First-principles data

[SevenNet-0 (machine-learned potential)] BaP3 in P21/c, No. 14: atomic volume = 25.8 Å³/atom
[PET-OMat-S (machine-learned potential)] WCu6Ti5 in Cmmm, No. 65: atomic volume = 14.4 Å³/atom
[r2SCAN] HgZn3STe3 in R3m, No. 160, (0001) biaxial strain, ε = -0.75%: atomic volume = 27.6 Å³/atom
[r2SCAN] W3GaC2 in P63/mmc, No. 194: atomic volume = 12.4 Å³/atom
[r2SCAN] NbRu3O8 in C2/m, No. 12, at p = 20 GPa: atomic volume = 10.0 Å³/atom
[HSE06] PbSnZnSe3 in I4mm, at 4 GPa: atomic volume = 24.2 Å³/atom
[HSE06] Hg2Zn3S3Te2 in R3m, No. 160: atomic volume = 25.9 Å³/atom
[r2SCAN+rVV10] Sn2BiNbO6 in R3: atomic volume = 17.5 Å³/atom
[MACE-MPA-0 (machine-learned potential)] In2CS in I-42d, No. 122: atomic volume = 20.8 Å³/atom
[TM] BaRh2O6 in P-31m: atomic volume = 14.7 Å³/atom
[LAK] MgNi2Ga in Fm-3m, No. 225: atomic volume = 13.0 Å³/atom
[HSE06+D3] SeO2 in Pmc21, at 2 GPa: atomic volume = 13.7 Å³/atom [experiment: SeO2 (P42/mbc) at ambient pressure: volume = 14.75 Å³/atom (286 K, diffraction)]
[PBEsol] Sc4AsSb2Bi in P2/m, No. 10: atomic volume = 23.7 Å³/atom
[rev-vdW-DF2] NbMoWSSe5 in Cm, +1.2% biaxial strain in the (001) plane: atomic volume = 20.8 Å³/atom
[r2SCAN] CuV2O6 (copper(II) metavanadate) in Amm2, No. 38: atomic volume = 14.4 Å³/atom
[SevenNet-0 (machine-learned potential)] Ag2ZnCl4 in Aem2, No. 39: atomic volume = 28.2 Å³/atom
[vdW-DF2] Mg2Ni3As in R-3m, No. 166: atomic volume = 14.9 Å³/atom
[PET-MAD-S 1.6 (machine-learned potential)] BaLa2O4 in Cmcm: atomic volume = 18.3 Å³/atom
[r2SCAN+D3(BJ)] VOBr2 (vanadyl dibromide) in Immm, No. 71, magnetic ordering: ferromagnetic: atomic volume = 20.8 Å³/atom
[r2SCAN+rVV10] RuSn4 in P3121, No. 152: atomic volume = 22.8 Å³/atom
[r2SCAN] Fe2Ru9Ag in P4/mmm, No. 123 (remark: doubtful): atomic volume = 13.7 Å³/atom
[LDA] CdZnSSe in R3m, No. 160: atomic volume = 23.0 Å³/atom
[r2SCAN] HfMoSiC3 in P3m1, No. 156: atomic volume = 13.0 Å³/atom
[rVV10] CuSnO2 in C2/m, -4.5% biaxial strain in the (010) plane: atomic volume = 16.3 Å³/atom